Calculated properties

r2SCAN meta-GGA run on Pm4N2S3 (space group C2/m) finished: hole mass (at 10° from the normal to the ab plane) = 0.40 m_e, hole mass (along b) = 1.3 m_e, hole mass (at 10° from a) = 4.5 m_e
r2SCAN meta-GGA run on AgOF (space group P-1) finished: hole mass (at 14° from the normal to the ac plane) = 0.78 m_e, hole mass (at 12° from a) = 1.2 m_e
r²SCAN+rVV10 run on CaAl2Si2-type BaCd2As2 (space group P-3m1) finished: field gradient Vzz (Ba) = -1.51 ×10²¹ V/m², field gradient's asymmetry (Ba) = 0.00, quadrupole coupling size (Ba) = 8.64 MHz, highest NQR line (Ba) = 4.32 MHz, field gradient Vzz (Cd) = 1.61 ×10²¹ V/m², field gradient's asymmetry (Cd) = 0.00
r²SCAN+rVV10 run on NiNbSe5 (space group Cmcm) finished: colour CIELAB (L*) = 74, colour CIELAB (a*) = -1, colour CIELAB (b*) = 12, colour CIELAB (C*) = 12
r2SCAN meta-GGA run on AlIr4Sr2Si3 (space group P-4m2) finished: interband ε2 (3 eV) = 13, interband ε2 (5 eV) = 5.4
r2SCAN meta-GGA run on Mg2Pd3Ga9 (space group C2/c) finished: mean Bader basin volume (Mg) = 6.7 Å³, mean Bader basin volume (Pd) = 21.3 Å³, mean Bader basin volume (Ga) = 17.8 Å³
HSE06 hybrid DFT run on Li3Fr2Br5 (space group C2/m) finished: calculated least direct gap = 5.33 eV, calculated band gap with spin-orbit coupling = 5.16 eV, calculated least direct gap with spin-orbit coupling = 5.16 eV
HSE06 hybrid DFT run on Ta4Pd3Te16 (space group C2/m) finished: calculated band gap = 0.00 eV; vs observed: band gap 0 eV (a metal, no gap)
r²SCAN+U shifted to the HSE06 gap run on Ba3VB3O9 (space group R-3) finished: refractive index at long wavelengths = 1.79, electronic permittivity = 3.19, refractive index at 589 nm = 1.81, birefringence at long wavelengths = 0.017, birefringence at 589 nm = 0.020, Abbe number = 51
r2SCAN meta-GGA run on La5AgGa4 (space group P4/mmm) (remark: metallic, and in good metals electrons carry most of the heat) finished: bulk over shear modulus = 2.13, longitudinal sound speed = 3.67 km/s, transverse sound speed = 1.98 km/s, mean sound speed = 2.21 km/s, Debye temperature = 219 K, minimum lattice thermal conductivity = 0.47 W/(m K)
r2SCAN meta-GGA run on Ni2CoV3 (space group P4/mmm) finished: width of hyperbolic range = 0.00 eV, mean interband ε2 from 800 to 2500 nm = 47
r2SCAN meta-GGA run on Pt2SrO4 (space group P-1) finished: net magnetic moment = 0.00 μB/atom
r²SCAN+U+rVV10 run on CrZnTlCl6 (space group P312) finished: mean electron effective mass = 6.90 m_e
r2SCAN meta-GGA run on CsCd(SCN)3 (space group P21/c) finished: electron mass (at 5° from a) = 1.1 m_e, electron mass (along b) = 2.9 m_e, electron mass (at 5° from the normal to the ab plane) = 3.3 m_e
r2SCAN meta-GGA run on α-Zn2BaP2 finished: gap slope with pressure = -37.4 meV/GPa, calculated gap slope with log volume = 2.51 eV, calculated least direct gap slope with log volume = 2.51 eV, hydrostatic bulk modulus = 67.0 GPa
r2SCAN meta-GGA run on Sr5Al4 (space group C2/m) (remark: metallic, and in good metals electrons carry most of the heat) finished: bulk over shear modulus = 1.76, longitudinal sound speed = 3.95 km/s, transverse sound speed = 2.25 km/s, mean sound speed = 2.50 km/s, Debye temperature = 227 K, minimum lattice thermal conductivity = 0.44 W/(m K)
r²SCAN+rVV10 shifted to the HSE06 gap run on SrSb2F10 (space group Cc) finished: onset of direct absorption at 1 per μm = 5.26 eV, calculated onset above band gap = 0.38 eV, onset of direct absorption at 10 per μm = 5.30 eV, direct absorption at 589 nm = 0.00 per μm, efficiency of an ideal solar cell 0.5 μm thick by direct absorption = 0.0 %
HSE06 hybrid DFT run on MnGa2F6 (space group C2/c) finished: sizes of the largest moments within atomic spheres (Mn) = 4.27 μB
r2SCAN meta-GGA run on Y3LaB24 (space group Pmmm) finished: unscreened plasma energy of free electrons = 5.53 eV, least unscreened plasma energy over polarisations = 5.34 eV, lowest plasmon = 1.88 eV, width of clear window above plasmon = 0.18 eV, sunlight absorbed by an opaque piece = 43 %, daylight through a 10 nm film = 78 %
r2SCAN meta-GGA run on Cs3Na2HgF9 (space group P-3m1) finished: nearest neighbours (Hg–F) = 2.11 Å, nearest neighbours (Na–F) = 2.20 Å, nearest neighbours (Cs–F) = 2.98 Å
r²SCAN+U run on TiMn7Ca7SrO24 (space group R3m) finished: volume = 10.6 Å³/atom
r²SCAN+rVV10 run on C16H12ClNOS (space group P-1) finished: nearest neighbours (H–N) = 1.03 Å, nearest neighbours (C–H) = 1.08 Å, nearest neighbours (C–O) = 1.24 Å, nearest neighbours (C–C) = 1.34 Å, nearest neighbours (C–Cl) = 1.75 Å, nearest neighbours (C–S) = 1.75 Å
r²SCAN+U+rVV10 run on WRb2Br5Cl (space group Fmm2) finished: electrons per atom (filled shells, Cl 3p) = 5.5, band centre from the valence band top (filled shells, Cl 3p) = -2.62 eV
r2SCAN meta-GGA run on GaMo3Ti4 (space group Pmmm) finished: width of hyperbolic range = 0.00 eV, mean interband ε2 from 800 to 2500 nm = 52
r2SCAN meta-GGA run on Ta5Nb3 (space group P4/mmm) finished: reflectance (450 nm) = 47 %, reflectance (550 nm) = 41 %, reflectance (633 nm) = 49 %, reflectance (650 nm) = 54 %
r²SCAN+rVV10 run on KCsSiSe2S (space group C2/m) finished: quadrupole coupling size (K) = 1.21 MHz, highest NQR line (K) = 0.625 MHz, field gradient Vzz (Si) = -2.88 ×10²¹ V/m², field gradient's asymmetry (Si) = 0.84, field gradient Vzz (S) = -12.1 ×10²¹ V/m², field gradient's asymmetry (S) = 0.58
r2SCAN meta-GGA run on Cd2NaF5 (space group Cmcm) finished: electrons per atom (filled shells, Cd 4d) = 10, band centre from the valence band top (filled shells, Cd 4d) = -4.90 eV, electrons per atom (filled shells, F 2p) = 5.8, band centre from the valence band top (filled shells, F 2p) = -1.68 eV
r²SCAN+rVV10 shifted to the HSE06 gap run on TlZn2KSb2 (space group P-3m1) finished: refractive index at 589 nm (across c) = 4.84, refractive index at 589 nm (along c) = 3.50
r²SCAN+rVV10 shifted to the HSE06 gap run on Sn2NpCl8 (space group C2/m) finished: refractive index at long wavelengths = 2.03, electronic permittivity = 4.10, refractive index at 589 nm = 2.12, birefringence at long wavelengths = 0.080, birefringence at 589 nm = 0.092, onset of direct absorption at 1 per μm = 2.80 eV
r2SCAN meta-GGA run on Ga2Ni8Si (space group C2/m) finished: colour CIELAB (L*) = 81, colour CIELAB (a*) = 0.00, colour CIELAB (b*) = 8, colour CIELAB (C*) = 8
HSE06 hybrid DFT run on VInSbO6 (space group C2/c) finished: calculated band gap = 2.67 eV
r2SCAN meta-GGA run on Mo3ScB4 (space group Amm2) finished: colour CIELAB (L*) = 78, colour CIELAB (a*) = 3, colour CIELAB (b*) = 4, colour CIELAB (C*) = 5